[r2SCAN+rVV10] C2H9BKN (space group P21/c): average volume per atom = 9.5 Å³/atom [experimental value: volume 10.19 Å³/atom (173 K, diffraction)]
[DFT-r2SCAN] La4PN2 (space group Cmcm, orthorhombic): average volume per atom = 22.4 Å³/atom
[DFT-r2SCAN] Fe4CoSiB2 (space group I4/mcm, tetragonal): average volume per atom = 9.7 Å³/atom
[DFT-r2SCAN] YZnAsS (space group R-3m, rhombohedral): average volume per atom = 22.0 Å³/atom